Mg2STe (P3m1)
functional: PBEsol0+SOC
theoretical bandgap energy: 2.6 eV

cubic ordered Mn3In0.5Ga0.5C (Fm-3m), uniaxial strain ε = +2% along [001]
functional: DFT (r2SCAN)
density of electronic states g(E) within roughly 0.2 eV on either side of the Fermi level: 0.436 states/eV per atom
near-E_F spin polarization: -43.10 %
maximum spin magnetic moment on a single atom: 3.288 μ_B
elastic strain energy: 3.657 meV/atom
uniaxial stress σ (positive in tension): 4.495 GPa

orthorhombic Cs2PtI2Br2 (Pmm2)
functional: DFT (LDA)
theoretical bandgap energy: 1.4 eV

orthorhombic VWP2 (Pmc21)
functional: r2SCAN+SOC
volume per atom: 14 A^3/atom

Zn5S4Se (R3m)
functional: DFT (r2SCAN)
volume per atom: 20 A^3/atom

tetragonal zinc diarsenide (ZnAs2) (I4122)
functional: DFT-PBEsol
volume per atom: 21 A^3/atom
lab value: ZnAs2 (P21/c): volume 23.29 Å³/atom (diffraction)

tetragonal K2BaS2 (I4/mmm)
functional: WC
theoretical minimum direct band gap: 2.261 eV

tetragonal InAl2P2As (I-4m2), uniaxial strain ε = -2.4% along [110]
functional: HSEsol
theoretical minimum direct band gap: 2.367 eV

tetragonal Ca2ZnWO6 (I4/m)
functional: DFT-PBEsol
formation energy from the elements: -2.5 eV/atom

ZrIBr2 (Ama2)
functional: OFR2
remark: doubtful: it includes the strain energy of another functional's geometry
formation energy from the elements: -1.5 eV/atom

PbCd4Se5 (Imm2), +5.4% shear strain between [100] and [010]
functional: PBEsol+D3(BJ)
theoretical bandgap energy: 1.4 eV

tetragonal Ti3FeRh2 (P4/mmm), using the Zr3FeRh2 cell parameters
functional: DFT-PBEsol
mean nearest-neighbour (NN) spacing: 2.743 Å
average first-shell bond length around the Ti site: 2.925 Å